| crystal | symmetry | case | method | result | observed |
|---|---|---|---|---|---|
| AuCuFe2As2 | P-4m2 | - | PBE | total magnetic moment per atom 0.7 μB/atom | - |
| W5MoN6 | P-6m2 | +1.5% biaxial strain in the (0001) plane | r2SCAN | density of states within about 0.4 eV of the Fermi energy 0.533 states/eV per atom; strain energy 8.703 meV per atom; average in-plane stress (tensile positive) 9.155 GPa | - |
| C14 TiFe2 | - | - | SevenNet-l3i5 (machine-learned potential) | mean atomic volume 13 A^3/atom | volume = 13.00 Å³/atom (diffraction) |
| ordered Ge0.125Sn0.875 | P-43m | +1.6% uniaxial strain along [110] | optB88-vdW | mean atomic volume 35 A^3/atom | - |
| ordered Cd0.5Zn0.5GeO2 | Cm | - | PBE | theoretical lowest direct bandgap 1.956 eV | - |
| Hf2TiVO8 | P2 | +1.2% uniaxial strain along [010] | PBEsol | largest atomic spin magnetic moment 0.935 μ_B; strain energy 0.830 meV per atom; uniaxial stress σ (positive in tension) 1.762 GPa | - |
| BaPbSn2O6 | P4/mmm | - | LDA | CBM effective mass 0.23 mₑ | - |
| As2Se3 | - | sheet, +1.2% uniaxial strain along a shortest lattice vector | HSE06+D3(BJ) | electron affinity χ 4.3 eV | - |